First-principles data

hexagonal La2O3 [P-3m1]; HSE06; computed maximum bandgap in the neighbourhood of the Fermi energy 5.283 eV; computed gap between the highest occupied and lowest unoccupied levels 5.283 eV [experiment: band gap 5.4 eV]
Y3CuSiS7 [P63], Sb substituting for S (site 2 of 3), 1 in 14; DD-r2SCANH; computed maximum bandgap in the neighbourhood of the Fermi energy 1.232 eV; computed gap between the highest occupied and lowest unoccupied levels 0.931 eV; total magnetization of the cell 1 μB; maximum atom-resolved spin moment 0.237 μB
Al₃Ga₂P₃Sb₂ [Cm], point defect Sn(Sb) (site 2 of 2), sublattice concentration 1/6; HSE06; computed maximum bandgap in the neighbourhood of the Fermi energy 0.625 eV; computed gap between the highest occupied and lowest unoccupied levels 0.000 eV
CoMn₂O₆, point defect Fe(Mn) in a sheet, sublattice concentration 1/8; r2SCAN+rVV10; computed maximum bandgap in the neighbourhood of the Fermi energy 0.512 eV; computed gap between the highest occupied and lowest unoccupied levels 0.254 eV
AgAlTe2 [I-42d], As substituting for Ag, 1 in 8; AK13; computed maximum bandgap in the neighbourhood of the Fermi energy 1.411 eV; computed gap between the highest occupied and lowest unoccupied levels 1.411 eV [experiment: undoped AgAlTe2 (I-42d): band gap 2.27 eV (300 K, room-temperature measurement quoted from Tell et al.)]
PbFCl-type BaFI, point defect H(F), sublattice concentration 1/8; HSEsol; computed maximum bandgap in the neighbourhood of the Fermi energy 4.748 eV; computed gap between the highest occupied and lowest unoccupied levels 4.748 eV
Ag₂FH₂IO [P2₁], point defect Br(F), sublattice concentration 1/4; BLYP+D3(BJ); computed maximum bandgap in the neighbourhood of the Fermi energy 1.556 eV; computed gap between the highest occupied and lowest unoccupied levels 1.556 eV
Ba₃CrO₅ [I4/mcm], point defect V(Ba)⁰ (8-fold site), supercell of 36 atoms; PBE0 (remark: doubtful); computed maximum bandgap in the neighbourhood of the Fermi energy 1.911 eV